{"formula": "hexagonal CoSrO3", "sg": "P6_3/mmc", "xc": "r²SCAN+U", "remark": "the magnetic order is undecided", "maximum on-site magnetic moment [Bohr magnetons]": 0.96, "magnetisation μ_0M [T]": 0.20, "energy by which FM order is favored over the best competing order [meV per magnetic atom]": 0.0, "experiment": "CoSrO3 (cubic perovskite, Pm-3m): ordered moment 2.5 μB (single crystal, for Co, high-pressure synthesis), saturation moment per atom 0.5 μB"}
{"formula": "tetragonal NiHo2BaO5", "sg": "P4/mbm", "case": "(001) surface plane, ISPIN = 1", "xc": "DFT-r2SCAN", "γ_surf [J/m2]": 1.62}
{"formula": "Pr2Co2B2Cl", "sg": "I4/mmm", "xc": "DFT-r2SCAN", "density ρ [g/cm^3]": 6.57, "energy relative to competing phases [meV atom⁻¹]": 29, "D(E_F) [per eV per atom]": 0.45}
{"formula": "Hf2Ti5Al13", "sg": "Pmmm", "xc": "DFT-r2SCAN", "E_f [eV per atom]": -0.46}
{"formula": "MgZnO2", "sg": "R-3m", "xc": "DFT-r2SCAN", "E_f [eV per atom]": -2.27}
{"formula": "solid solution of 20 mol% GaSe in InSe, Zn-doped at a level of 10^15 cm⁻³, after growth at 325 °C with anion share 0.6", "xc": "Our DFT code (r²SCAN)", "log₁₀(p/cm⁻³)": 15.00, "E_A − E_V [eV]": 0.100, "supersaturation of the dopant [eV]": -0.152}
{"formula": "PtPb", "sg": "P63/mmc", "case": "(10-10) surface", "xc": "DFT-r2SCAN", "γ_surf [J/m2]": 0.73}
{"formula": "silicon dimer functionalized with H3C– (left) and –CH3 (right) at a strain of +2%", "xc": "VASP (PBE, initial state)", "ΔE_B(Si 2p) of the right atom [eV]": 0.03}
{"formula": "LaCuBiSb", "sg": "P4/nmm", "xc": "DFT-r2SCAN", "density ρ [g/cm^3]": 8.52, "energy relative to competing phases [meV atom⁻¹]": 84, "cohesive energy E_c [eV per atom]": 3.84, "D(E_F) [per eV per atom]": 0.37}
{"formula": "silicon (dopant: boron, concentration: 10^19.85 atoms/cm³, growth temperature: 900 °C)", "xc": "VASP (PBEsol with hybrid band edges)", "log₁₀(p/cm⁻³)": 19.85, "E_A − E_V [eV]": 0.0274, "log₁₀ of the solubility C_sol in cm⁻³": 19.36, "supersaturation of the dopant [eV]": 0.232}
{"formula": "defect chalcopyrite Ga2CdS4", "xc": "DFT-HSE06", "E_g (HSE06) [eV]": 3.30, "experiment": "band gap 3.44 eV (298 K, direct; nature of gap disputed, absorption)"}
{"formula": "OV⁰ in strained 3C-SiC with ε = (+1.5%, −0.5%, 0%)", "xc": "ΔSCF r²SCAN with transition dipole from the orbitals", "spontaneous emission lifetime [ns]": 31.9}
{"formula": "monoclinic CuLa3O5", "sg": "Pm", "xc": "DFT-r2SCAN", "density ρ [g/cm^3]": 5.92, "energy relative to competing phases [meV atom⁻¹]": 41, "cohesive energy E_c [eV per atom]": 6.45}
{"formula": "alpha-PbO2-type SnO2", "sg": "Pbcn", "case": "start: r²SCAN", "xc": "GW (G0W0@r²SCAN)", "calculated band gap [eV]": 3.69, "experiment": "SnO2 (Pbcn): band gap 3.74 eV (film, optical transmission)"}
{"formula": "hexagonal NeWS2", "sg": "P-6m2", "xc": "r²SCAN+D4", "density ρ [g/cm^3]": 5.76, "energy relative to competing phases [meV atom⁻¹]": 25}
{"formula": "Rb9I7", "sg": "Fm-3m", "xc": "r²SCAN+rVV10", "volume [A^3/atom]": 52.8}